Simulation summary

WNi2 (C2/m) / SCAN+rVV10 / D(E) averaged from about 0.2 eV below to about 0.2 eV above EF: 0.806 states/eV per atom
TiAgAl (P6_3/mmc) / hybrid DFT (HSE06) / formation energy: -0.14 eV/atom
Hf3Zr2N4 (C2/m), at 2.5 GPa / DFT (PBEsol) / D(E) averaged from about 0.2 eV below to about 0.2 eV above EF: 0.367 states/eV per atom
YHCl2 (P6_3/mmc) / r²SCAN+D3(BJ) / hole eff. mass (directional harmonic avg.): 2.037 m_e
Li2Lu2Pd2SiGe (R3m) / DFT (r2SCAN) / hole eff. mass (directional harmonic avg.): 0.210 m_e / Voigt–Reuss–Hill shear modulus: 46.53 GPa / VRH Young's modulus: 121.6 GPa / C11: 180.1 GPa / C12: 73.33 GPa
ordered AuAl0.5Ga0.5S0.5Se1.5 (P1) / M06-HF / computed band-gap energy: 7.41 eV
MAX-phase Zr2InN / TM / D(E) averaged from about 0.2 eV below to about 0.2 eV above EF: 0.409 states/eV per atom
Ti3Fe2Pd (P4/mmm) / hybrid DFT (HSE06) / D(E) averaged from about 0.2 eV below to about 0.2 eV above EF: 0.255 states/eV per atom
RbAuF6 (R-3) / vdW-DF-C09 / cell volume per atom: 15.3 Å3/atom
Sb2SSe2 (C2/m), at 0.5 GPa / PET-OMat-S+D3(BJ) (machine-learned potential) / cell volume per atom: 25.8 Å3/atom
Y3Ru2Zn4 (C2/m), +2% biaxial strain in the (001) plane / DFT (r2SCAN) / D(E) averaged from about 0.2 eV below to about 0.2 eV above EF: 0.610 states/eV per atom / energy difference ΔE with respect to the unstrained lattice: 5.614 meV atom⁻¹ / average in-plane stress (tensile positive): 2.294 GPa
Ca5MnSe6 (C2/m) / DFT (r2SCAN) / cell volume per atom: 25.2 Å3/atom
scandium orthoarsenate (P2_1/c) / DFT (LDA) / computed direct gap Eg,dir: 1.942 eV
CuNbO3 (P2_1/c), +0.8% biaxial strain in the (100) plane / MACE-MPA-0 (machine-learned potential) / energy difference ΔE with respect to the unstrained lattice: 0.764 meV atom⁻¹ / average in-plane stress (tensile positive): 1.301 GPa
α-strontium monoaluminate, -1.5% biaxial strain in the (100) plane, other dimensions held / hybrid DFT (HSE06) / computed band-gap energy: 6.14 eV; vs experimental value: unstrained SrAl2O4 (P21): optical gap = 6.5 eV (onset of fundamental absorption in VUV spectra)
CeAgCd2 (Pm-3m) / SevenNet-0 (machine-learned potential) / Voigt–Reuss–Hill shear modulus: 11.91 GPa / VRH Young's modulus: 33.31 GPa / frequency of the highest optical mode at Γ in the computed cell: 132.9 cm-1 / energy relative to the ordered Fm-3m structure: 16.50 meV atom⁻¹ / isotropic Poisson ratio (VRH): 0.398
CsScZnF6 (P312) / HSE06+BSE / Eb (lowest direct exciton): 2.497 eV / spectral position of the lowest-energy bright exciton: 5.374 eV / real part of the complex refractive index at 589 nm with excitonic effects: 1.508
Pd2AlSn (P2_1/c), -0.8% uniaxial strain along [001] / CHGNet 0.3.0 (machine-learned potential) / cell volume per atom: 18.0 Å3/atom
Ta5AgIn4 (P4/mmm), at 4 GPa / DFT (PBEsol) / cell volume per atom: 18.0 Å3/atom
Mg2GdAg (I4/mmm) / PBEsol+U+SOC / D(E) averaged from about 0.4 eV below to about 0.4 eV above EF: 0.473 states/eV per atom / highest spin moment of any atom: 7.018 μ_B / maximum absolute local orbital moment: 0.012 μ_B
ordered PbS0.75Se0.25 (Pmm2) / r²SCAN+rVV10 / formation energy: -0.68 eV/atom
MgSn2ZnTe4 (Pmm2) / hybrid DFT (HSE06) / computed direct gap Eg,dir: 0.808 eV
Cs2InBiBr6 (Fm-3m), -2% biaxial strain in the (001) plane / hybrid DFT (HSE06) / computed band-gap energy: 1.00 eV
ZnSiPBi (Cc) / DFT (r2SCAN) / hole eff. mass (directional harmonic avg.): 0.144 m_e / Voigt–Reuss–Hill shear modulus: 39.20 GPa / VRH Young's modulus: 98.05 GPa / isotropic Poisson ratio (VRH): 0.251 / polycrystalline longitudinal sound velocity: 4.509 km/s
Fe9Pt (P-6m2), on the lattice of Ru9Pt / DFT (LDA) / net magnetization: 2.41 μB per atom
FeIr4In3 (P4/mmm), +1.2% biaxial strain in the (001) plane / hybrid DFT (HSE06) / computed band-gap energy: 0.00 eV
Se (Cmme), at 3 GPa / HSE06+D3(BJ) / cell volume per atom: 24.3 Å3/atom; vs experimental value: Se (P21/c) at ambient pressure: volume = 30.13 Å³/atom (diffraction)
Sc2PdSb3 (P-4m2) / PBEsol+DMFT / largest lasting magnetic moment of any d shell in the paramagnetic regime: 0.006 μ_B / largest unscreened (instantaneous) d-shell local moment: 0.695 μ_B / quasiparticle mass enhancement factor m*/mb: 1.004
Sr8SnPbO12 (R-3), +2% uniaxial strain along [11-20], other dimensions held / DFT (r2SCAN) / average nearest-neighbour interatomic distance: 2.298 angstrom / shortest Sr–X distance (X in the first shell): 2.483 angstrom / distance from Sr to its farthest first-shell neighbor: 3.013 angstrom
CoPd3Pt3 (R3m) / EAM (force field) / C44: 55.05 GPa / isotropic Poisson ratio (VRH): 0.381 / polycrystalline longitudinal sound velocity: 4.575 km/s / polycrystalline shear wave velocity: 2.008 km/s / θD from the mean sound velocity: 278.7 K
cinnabar (mercury(II) sulfide) (P3_221) / PBEsol+D3(BJ) / electron band mass: 0.75 m_e; vs experimental value: HgS (sphalerite, F-43m): electron mass = 0.045 m_e
Pt7Cu (Fm-3m), +3% biaxial strain in the (001) plane / MEAM (force field) / energy difference ΔE with respect to the unstrained lattice: 15.85 meV atom⁻¹ / average in-plane stress (tensile positive): 5.316 GPa